Task: estimate the optB88-vdW result for the Cl$_{\mathrm{O}}$ defect (site 3 of 3) in CsNbO$_8$P$_2$ (No. 12) (1 of 24 replaced).
Answer: theoretical widest gap near the Fermi level 2.671 eV and theoretical gap between filled and empty levels 0.271 eV

Q: What does r2SCAN+D3(BJ) give for the P$_{\mathrm{O}}$ defect (site 2 of 3) in sulfur trioxide (SO$_3$) (No. 14) (1 of 24 replaced)?
A: The theoretical widest gap near the Fermi level is 1.679 eV and the theoretical gap between filled and empty levels is 1.679 eV.

Q: What does HSE06 give for iron phosphate (FePO$_4$) (No. 2)?
A: The theoretical widest gap near the Fermi level is 4.116 eV, the theoretical gap between filled and empty levels is 4.116 eV and the largest spin moment on one atom is 4.097 μB.
In the lab, FePO4 (Pnma) shows an ordered moment of 4.15 μB (for Fe, at 2 K, by neutron diffraction, on a powder).

Q: What does r2SCAN give for manganese bismuth selenide (MnBi$_2$Se$_4$) (No. 141)?
A: The theoretical widest gap near the Fermi level is 1.484 eV and the theoretical gap between filled and empty levels is 1.484 eV.

Task: estimate the DD-RSH-CAM result for the Zn$_{\mathrm{Si}}$ defect (site 2 of 2) in moganite (silica) (1 of 18 replaced).
Answer: theoretical widest gap near the Fermi level 4.782 eV, theoretical gap between filled and empty levels 4.163 eV, net spin moment of the cell 2 μB and largest spin moment on one atom 0.736 μB
In the lab, undoped SiO2 (phase not stated) shows a band gap of 9.0 eV (300 K).

Task: estimate the HSE06 result for the neutral v$_{\mathrm{Te}}$ defect (5-fold site) in cesium lanthanum cadmium telluride (CsLaCdTe$_3$) (No. 63) (periodic cell with 36 atoms).
Answer: theoretical widest gap near the Fermi level 1.976 eV and theoretical gap between filled and empty levels 1.976 eV

Task: estimate the r2SCAN result for Sr3WO6 (R-3).
Answer: theoretical widest gap near the Fermi level 3.651 eV and theoretical gap between filled and empty levels 3.651 eV

Q: What does r2SCAN0 give for the neutral v$_{\mathrm{Se}}$ defect (site 5 of 5) in Cd$_4$Mg$_2$SSe$_5$ (No. 6) (periodic cell with 48 atoms) (remark: doubtful: the step to a band edge, which was taken from another method's bands, may not hold here)?
A: The theoretical widest gap near the Fermi level is 3.011 eV and the theoretical gap between filled and empty levels is 3.011 eV.

Q: What does revPBE0 give for monoclinic Cu$_2$S$_3$Si (No. 9)?
A: The theoretical widest gap near the Fermi level is 3.173 eV and the theoretical gap between filled and empty levels is 3.173 eV.
Measurements on it find a band gap of 2.56 eV (powder).

Task: estimate the r2SCANh result for the N$_{\mathrm{O}}$ defect (site 5 of 5) in cobalt pyroborate (Co$_2$B$_2$O$_5$) (No. 2) (1 of 20 replaced).
Answer: theoretical widest gap near the Fermi level 2.014 eV, theoretical gap between filled and empty levels 2.014 eV, net spin moment of the cell 25 μB and largest spin moment on one atom 2.803 μB

Task: estimate the DD-RSH-CAM result for the Na$_{\mathrm{Li}}$ defect in potassium lithium copper bromide (KLiCu$_2$Br$_4$) (No. 23) (1 of 4 replaced).
Answer: theoretical widest gap near the Fermi level 5.275 eV and theoretical gap between filled and empty levels 5.275 eV

Q: What does PBEsol give for the Na$_{\mathrm{Rb}}$ defect in rubidium tin bromide (RbSn$_2$Br$_5$) (No. 69) (1 of 4 replaced)?
A: The theoretical widest gap near the Fermi level is 2.227 eV and the theoretical gap between filled and empty levels is 2.227 eV.
In the lab, undoped RbSn2Br5 (I4/mcm) shows an optical gap of 3.2 eV (powder, optical spectroscopy).